Simulation summary

scheelite-type rubidium perrhenate by r²SCAN -> density 4.95 g/cm³, energy above competing phases -184 meV/atom, cohesive energy 5.33 eV/atom [measured: density = 4.99 g/cm³ (H0_4)]
Li₄SeBr₂ (space group R3m) by r²SCAN, of the electrons alone -> birefringence 0.012, refractive index 1.786
AuZnIn (space group F4̄3m) by r²SCAN -> width of the hyperbolic range of photon energy 0.00 eV, chroma C* 11, lightness L* 87, redness a* 8, yellowness b* 7, least plasma energy over polarisations 8.58 eV
ZrSb2 (space group Pnma) by r²SCAN+rVV10 -> formation energy -0.66 eV/atom
Sr₃Ga₂As₄ (space group C2/c) by r²SCAN, of the electrons alone, at long wavelengths -> refractive index 3.033, birefringence 0.219
In₂SiS₄ (space group I222) by HSE -> calculated band gap 2.45 eV
NaIn₂Sn (space group P4/mmm) by r²SCAN -> density 6.06 g/cm³, cohesive energy 2.41 eV/atom, states at Fermi level 0.35 per eV per atom
RbNaTa₂O₆ (space group C2/m) by DD-r²SCANH with spin-orbit coupling -> excess of the least direct gap over the band gap by DD-r2SCANH 0.00 eV
SrLaSi₃ (space group Cmcm) by r²SCAN -> magnetic moment 0.05 μB/atom
BiSbTeS₂ (space group R3m) by r²SCAN+rVV10 (remark: without LO-TO splitting) -> highest zone-center phonon 249 cm-1
Ga3O3(BO3) (space group P63/m) by r²SCAN -> density 5.20 g/cm³, cohesive energy 5.36 eV/atom
bismuth triiodide (space group C2/m) by perturbation theory for the dielectric response (r²SCAN) -> electronic permittivity behind the polarons 6.55
Nb3Rh4Pd2B6 (space group P1) by r²SCAN -> density 9.39 g/cm³, cohesive energy 6.28 eV/atom, states at Fermi level 0.207 per eV per atom
La₂IrIn₈ (space group P4/mmm) by GGA-PBEsol -> product of λ and the phonons' mean square energy 48 meV², logarithmic mean energy of the phonons that couple 10.3 meV
K₅Ba₅Cu₁₂Te₂₀ (space group P4mm) by r²SCAN -> density 5.77 g/cm³, cohesive energy 3.31 eV/atom, states at Fermi level 0.313 per eV per atom
LiC₅O₄N₂H₃·H₂O (space group P1) by HSE06+D3 -> formation energy -0.85 eV/atom
Pb₄Ta₅Te₂Se₈ (space group R3m) by r²SCAN+rVV10 -> highest plasma frequency of any direction 4.43 eV, mean plasma frequency within the layers 4.43 eV
MgGa2Br8 (space group I-4m2) by r²SCAN+rVV10 -> magnetic moment 0.00 μB/atom
magnesium nitride (space group P3̄m1) by HSE -> volume 11.4 Å³/atom
Cu2MoTe4 (space group I-42m) by rev-vdW-DF2 -> magnetic moment 0.00 μB/atom
Y2ON (space group I41/amd) by r²SCAN -> magnetic moment 0.00 μB/atom
Na7InS3 (space group P-3m1) by r²SCAN+rVV10 -> formation energy -1.02 eV/atom
Na2PdZnH6 (space group Fm-3m) by GGA-PBEsol -> density 3.95 g/cm³, states at Fermi level 0.11 per eV per atom
Ba3HfSiSe7 (space group P63), temperature: 300 by Boltzmann equation in r²SCAN+rVV10 -> mean lattice thermal conductivity at 300 K by the Boltzmann equation in r2SCAN 0.89 W/(m K), lattice thermal conductivity in its worst direction at 300 K by the Boltzmann equation in r2SCAN 0.59 W/(m K), ratio of the best direction's lattice thermal conductivity to the worst's at 300 K by the Boltzmann equation in r2SCAN 2.49, mean width of the phonons, as a share of their frequency, in r2SCAN with dispersion forces at 300 K 3.4 %, share of the lattice thermal conductivity that is tunnelling between modes in r2SCAN with dispersion forces at 300 K 21 %
AuCdSb (space group F-43m) by GGA-PBEsol -> formation energy -0.12 eV/atom
LiTi₃O₄ (space group Pm3̄m) by r²SCAN -> density 4.79 g/cm³, energy above competing phases 130 meV/atom, cohesive energy 6.08 eV/atom, states at Fermi level 0.51 per eV per atom
rock-salt tin selenide(100) surface by r²SCAN+rVV10 -> ionization potential 4.02 eV [measured: SnSe (orthorhombic (GeS-type, Pnma)): ionisation energy = 4.92 eV ((100) face, XPS secondary cut-off)]
NaTlTe (space group P4/nmm) by r²SCAN+rVV10 -> formation energy -0.69 eV/atom
La3H8 (space group Immm) by r²SCAN+rVV10, from the Fermi surface -> mean plasma frequency 2.31 eV
BaCuS₂ (space group P4/nmm) by anisotropic Eliashberg theory in PBEsol -> superconducting temperature by anisotropic Eliashberg theory 0.1 K
NaUVO6 (space group Cmcm) by r²SCAN+rVV10 -> formation energy -2.85 eV/atom
Ba2Pt (space group R-3m) by phonons alone in PBEsol, at 300 K, with spin-orbit coupling -> phonon-limited resistivity at 300 K, with spin-orbit coupling 27.14 μΩ cm, mean free path of electrons at 300 K, with spin-orbit coupling 15.2 nm